Simulation summary

* GaAl2BAs4 (space group Cm), at 2 GPa: DFT-PBE (remark: doubtful: the gap is so narrow that the bands may be crossed or inverted) calculated lowest direct bandgap 0.648 eV
* CdZnSn2O6 (space group R3), -2.4% biaxial strain in the (0001) plane, other dimensions held: DFT (LDA) calculated lowest direct bandgap 1.332 eV
* cubic barium metatitanate: GW (G₀W₀@PBE) calculated lowest direct bandgap 3.182 eV [measured: band gap 3.41 eV (thermal gap from high-temperature equilibrium conductivity (above 600 C), conductivity minimum vs PO2)]
* Be3ZnSe4 (space group P3m1): WC calculated lowest direct bandgap 2.729 eV
* WZ aluminium arsenide, ε = +1.5% along [1-100], all other strain components zero: WC calculated lowest direct bandgap 1.613 eV [measured: unstrained AlAs (cubic, F-43m): smallest direct gap 2.95 eV]
* Ba2SbTaO6 (space group R-3): DFT-PBEsol calculated lowest direct bandgap 1.762 eV
* BaAl2HfO6 (space group P4/mmm): HSE06@PBE calculated lowest direct bandgap 4.324 eV
* ScCu3Se3 (space group R-3), pressurized to 5 GPa: HSEsol calculated lowest direct bandgap 1.794 eV
* ordered MgS0.5Te0.5 (space group P3m1), +2.4% equibiaxial strain in (11-20): DFT-PBE calculated lowest direct bandgap 1.211 eV
* ordered Hf0.5Zr0.5S2 (space group P-4m2), fixed HfVS4 cell: RPBE calculated lowest direct bandgap 0.756 eV
* sphalerite-type cadmium(II) selenide: B3LYP calculated lowest direct bandgap 1.556 eV [measured: band gap 1.7 eV (sphalerite, 300 K, direct)]
* ordered PbS0.5Se0.5 (space group P4/nmm), +1.5% (001) biaxial strain, out-of-plane dimension fixed: DFT-HSE06 calculated lowest direct bandgap 0.955 eV [measured: unstrained PbS0.5Se0.5 (alloy, Fm-3m): band gap 0.33 eV (300 K)]
* zincblende gallium(III) antimonide (space group F-43m): GW (G₀W₀@PBE) calculated lowest direct bandgap 0.992 eV [measured: band gap 0.68 eV (zinc-blende, direct)]
* SnPtSe4, sheet, -1% biaxial strain in its plane: DFT-PBE calculated lowest direct bandgap 1.284 eV
* ordered MoSe1.5Te0.5 (space group P3m1), ε_[11-20] = +2.4%, uniaxial: DFT-HSE06 calculated lowest direct bandgap 1.411 eV [measured: MoSe1.5Te0.5 (alloy, P63/mmc): optical gap 1.42 eV (1 layer, photoluminescence peak)]
* ordered Mg0.5Hg0.5S (space group P-4m2): DFT-HSE06 calculated lowest direct bandgap 2.163 eV